Computed values

Task: estimate the DFT-LDA result for B4CCl6O (R3m) (at p = 1 GPa).
Answer: average volume per atom 18.2 Å³ per atom
In the lab, B4CCl6O (R3m) at ambient pressure shows a volume of 22.69 Å³/atom (292 K, diffraction).

Task: estimate the HSE06 hybrid DFT result for intermetallic Pd4AuCuSn2 (Pmmm) (biaxially strained by -4.5% in the (001) plane).
Answer: average volume per atom 15.7 Å³ per atom

Q: What does PBEsol+SOC give for intermetallic CoPt3 (I4/mmm)?
A: The DOS within ~0.2 eV of EF is 1.229 states/eV per atom, the largest on-site spin moment is 1.855 μ_B and the largest magnitude of the atomic orbital moment μL is 0.047 μ_B.
In the lab, CoPt3 (Cu3Au type, Pm-3m) shows an ordered moment of 1.64 μB (for Co, atomically ordered).

Q: What does DFT (PBEsol) give for Sr2HfBiO6 (strontium hafnium bismuth oxide) (R3)?
A: The DOS within ~0.2 eV of EF is 0.286 states/eV per atom.

Q: What does r2SCAN meta-GGA give for LaNi4Si (lanthanum nickel silicide) (Cmmm) (lattice parameters set to LaNi4Co values)?
A: The mean nearest-neighbor separation is 2.489 Å and the average distance from the Si site to its 8 nearest neighbors is 2.420 Å.

Q: What does HSE06 hybrid DFT give for TiHf2TaO8 (C222) (remark: not the ground state)?
A: The largest on-site spin moment is 0.763 μ_B.

Q: What does AK13 give for Cd2MgWO6 (P21/c)?
A: The electron band mass is 1.11 m_0.

Task: estimate the HSE06 hybrid DFT result for intermetallic LuZn2 (P6/mmm).
Answer: E_form -0.37 eV per atom

Task: estimate the DFT (PBEsol) result for Na2Mo2O7 (sodium molybdenum oxide) (P-1) (remark: doubtful).
Answer: electron band mass 4.93 m_0

Q: What does r²SCAN+D3(BJ) give for ClLuSe (Pmmn) (remark: doubtful)?
A: The hole effective mass (harmonic mean over directions) is 0.628 m_0.

Q: What does EAM (force field) give for intermetallic Co3AuNi4 (Cm) (remark: without LO-TO splitting)?
A: The ω_max(Γ) is 293 cm-1.

Q: What does GW (G0W0@r²SCAN) give for SrCaZr2O6 (strontium calcium zirconium oxide) (P4/mmm)?
A: The theoretical energy gap is 5.23 eV.

Q: What does r2SCAN meta-GGA give for C3Mn4O (R-3m)?
A: The average volume per atom is 9.1 Å³ per atom.

Q: What does MACE-MPA-0 (machine-learned potential) give for intermetallic Hf3PdNi2 (P4/mmm)?
A: The lowest zone-center optical phonon frequency (negative if imaginary) is 49.49 cm-1.

Q: What does PET-OMat-S (machine-learned potential) give for intermetallic Nb6Mg3Ag (Amm2) (lattice parameters set to Nb6AgHg3 values)?
A: The bulk modulus is 88 GPa.

Q: What does HSE06 hybrid DFT give for Li2InBiCl6 (lithium indium bismuth chloride) (R-3)?
A: The E_form is -1.35 eV per atom.